At the PET-OMat-S (machine-learned potential) level, KLaSi<sub>4</sub> in Pmmm (remark: without LO-TO splitting) shows a highest optical phonon frequency at Γ of 453 cm^-1.
At the SCAN level, LiGaTe<sub>2</sub> in R-3m (in the InGaTe<sub>2</sub> lattice) shows a N(E) within ~0.2 eV of E<sub>F</sub> of 0.324 states/eV per atom and a Fermi velocity averaged over the Fermi surface of 3.574 10⁵ m/s.
At the PBEsol level, a nanosheet of BiSbSeTe<sub>2</sub> shows an electron effective mass of 0.09 m0.
According to PET-OMat-S (machine-learned potential), CoPdGeSi in Pmm2 (remark: without LO-TO splitting) has a highest optical phonon frequency at Γ of 345 cm^-1.
At the PBE level, dyscrasite (Ag<sub>3</sub>Sb) in Pmm2 shows a N(E) within ~0.2 eV of E<sub>F</sub> of 0.297 states/eV per atom and a Fermi velocity averaged over the Fermi surface of 9.203 10⁵ m/s.
At the vdW-DF-cx level, VSn<sub>2</sub>S<sub>3</sub>Se<sub>3</sub> in P3m1 (remark: doubtful: it includes the strain energy of another functional's geometry) shows a heat of formation of -0.56 eV atom⁻¹.
According to PBEsol, Na2CaSnO4 in C2/m (+1.6% biaxial strain in the (010) plane, other dimensions held) has a total energy per atom referenced to zero strain of 3.269 meV per atom and an average in-plane stress (σ<sub>xx</sub> + σ<sub>yy</sub>)/2 (tensile > 0) of 2.694 GPa.
At the LDA level, WMo<sub>3</sub>S<sub>3</sub>Se<sub>5</sub> in P3m1 (ε<sub>biax</sub> = +2.4% in the (0001) plane) shows a computed smallest valence-to-conduction band gap at the same k-point of 1.204 eV.
According to r²SCAN, InGaTe<sub>3</sub> in P6<sub>3</sub>/mmc has a bulk modulus of 45 GPa.
According to PET-OMAD-S (machine-learned potential), InGaSb<sub>2</sub> in P3m1 (under uniaxial strain of -2% in the [11-20] direction) has an atomic volume of 31.2 Å³/atom.
At the r²SCAN level, SrPbTi<sub>2</sub>O<sub>6</sub> in Amm2 shows an atomic volume of 12.3 Å³/atom.
At the SCAN level, Sb2O5 in P21/c shows a computed energy band gap of 0.89 eV. In the lab, Sb2O5 (phase not stated) shows a band gap of 3.0 eV (anodic passive film on the metal).
At the EAM (force field) level, TiAgAl<sub>2</sub> in P4/mmm (remark: doubtful: it relaxed to a cell whose proportions differ from the given one's by over 8%) shows an atomic volume of 17.3 Å³/atom.
According to r²SCAN, KLiNb<sub>2</sub>O<sub>6</sub> in R3m (R3m chemical order, 70% hetero-pairs) has an atomic volume of 14.5 Å³/atom.
According to WC, MgZnO<sub>2</sub> in P3m1 has a computed smallest valence-to-conduction band gap at the same k-point of 1.765 eV. When MgZnO2 (alloy, P63mc) is measured, the band gap is 4.5 eV (film).
According to WC, Mn3CoSi4 in R3 (-3% uniaxial strain along [0001]) has a net magnetization of 0.21 μB/atom.
According to PBE, ZrHfN<sub>2</sub> in Pmmn (under uniaxial strain of -0.75% in the [010] direction) has a computed energy band gap of 0.00 eV.
According to PET-OMAD-S+D3(BJ) (machine-learned potential), KNO<sub>3</sub> in R3m (under uniaxial strain of +3% in the [1-100] direction) has an atomic volume of 14.5 Å³/atom. When unstrained KNO3 (R3m) is measured, the volume is 15.53 Å³/atom (298 K, diffraction).
At the GLLB-SC level, Sr<sub>3</sub>SiSe in P3m1 shows a directionally averaged hole effective mass (harmonic mean) of 0.763 m0.
At the PBEsol level, Ag<sub>2</sub>Sb in R-3m shows a computed energy band gap of 0.00 eV.
According to PBEsol, HfZrO<sub>4</sub> in P2<sub>1</sub>/m (under uniaxial strain of -0.5% in the [100] direction) has a total energy per atom referenced to zero strain of 0.343 meV per atom and a σ (uniaxial, tension positive) of -1.590 GPa.
According to PET-OMat-S (machine-learned potential), Pt3NiGe2Si2 in Pm has a lowest zone-center optical phonon frequency (negative if imaginary) of 52.80 cm^-1.
According to PBEsol, TiSi in Cmmm (under uniaxial strain of +1% in the [001] direction) has a maximum first-shell Ti–neighbour separation r<sub>max</sub> of 2.811 Å and an avg. transverse strain ε<sub>T</sub> of -0.365 %.
At the PBEsol level, SnPb<sub>2</sub>Ge<sub>3</sub> in I-4m2 shows a length of lattice vector a of 4.414 Å, a c-axis length of 18.82 Å, a density ρ of 6.802 g/cc, a mean NN distance of 2.697 Å, a shortest Ge–neighbor distance in the first coordination shell of 2.670 Å and a maximum first-shell Ge–neighbour separation r<sub>max</sub> of 2.728 Å.
At the LDA level, Sn<sub>2</sub>SSe<sub>3</sub> in P-3m1 (biaxially strained by +1% in the (0001) plane, cell otherwise fixed) shows an electron effective mass of 0.33 m0.
At the PBE+D3(BJ) level, In3GaSe4 in P3m1 (-2% biaxial strain in the (10-10) plane) shows a computed smallest valence-to-conduction band gap at the same k-point of 0.211 eV.
According to PBEsol, Co3InO6 in R3 has a directionally averaged hole effective mass (harmonic mean) of 3.877 m0.
At the r²SCAN level, cubic perovskite CaCoO<sub>3</sub> shows a computed energy band gap of 0.00 eV.
According to r2SCAN+rVV10, NbZrSi<sub>2</sub>O<sub>8</sub> in I-4 (remark: doubtful: it includes the strain energy of another functional's geometry) has a heat of formation of -3.13 eV atom⁻¹.
At the PBE level, RuNbO<sub>4</sub> in Cmmm (ε<sub>biax</sub> = +2% in the (001) plane) shows a net magnetization of 0.16 μB/atom.
According to PBE, zinc blende AlP has a directionally averaged hole effective mass (harmonic mean) of 0.350 m0.
According to PBEsol, Ba4Ti2PtO10 in Cmce (+3% uniaxial strain along [010]) has a computed smallest valence-to-conduction band gap at the same k-point of 2.049 eV.